Task: estimate the PET-OMAD, Reuss's bound at 300 K, on a structure that the potential relaxed and DFT didn't result for W3Al2O12 in Pbcn.
Answer: bulk elastic modulus 59 GPa

Q: What does r²SCAN+D4, Reuss's bound, as under hydrostatic pressure give for hcp Zn in P6_3/mmc?
A: The bulk elastic modulus is 74 GPa.
Measurements on it find a bulk modulus of 59.8 GPa (300 K).

Task: estimate the vdW-DF-cx result for skutterudite CoP3.
Answer: bulk elastic modulus 160 GPa
Experiment gives CoP3 (Im-3) a bulk modulus of 152 GPa (skutterudite).

Q: What does LAK give for alpha-MoSi2?
A: The bulk elastic modulus is 215 GPa.
Experiment gives it a bulk modulus of 193.5 GPa (tetragonal, sample density 6.041 g/cm3, about 97% dense).

Q: What does optB88-vdW, under hydrostatic pressure give for 2H-SnS2 in P-3m1?
A: The bulk elastic modulus is 26 GPa.
Measurements on SnS2 (P-3m1) find a bulk modulus of 29 GPa (berndtite, single crystal, linear P-V fit to 5 GPa, static compression).

Task: estimate the DFT (PBEsol) result for Cr in Im-3m.
Answer: bulk elastic modulus 284 GPa
Experiment gives it a bulk modulus of 160.2 GPa.

Task: estimate the rVV10 result for cubic PbF2.
Answer: bulk elastic modulus 74 GPa
In experiments on it, the bulk modulus is 63 GPa (at 296 K, from adiabatic elastic data).

Q: What does HSE06, Reuss's bound, as under hydrostatic pressure give for CuRb2Cl4 in Cmce?
A: The bulk elastic modulus is 12 GPa.

Q: What does r²SCAN+rVV10 give for ZrSiS in P4/nmm?
A: The bulk elastic modulus is 138 GPa.
When it is measured, the bulk modulus is 141 GPa (tetragonal PbFCl-type, high-pressure synchrotron XRD).

Q: What does PBE+D3 give for Lu in P63/mmc?
A: The bulk elastic modulus is 50 GPa.
In experiments on Lu (P63/mmc), the bulk modulus is 47.6 GPa (hcp).

Q: What does BEEF-vdW give for gray antimony (Sb)?
A: The bulk elastic modulus is 24 GPa.
As measured, it has a bulk modulus of 40.4 GPa (piston-cylinder compression).

Task: estimate the r²SCAN+D3 result for alpha-GaAsO4.
Answer: bulk elastic modulus 39 GPa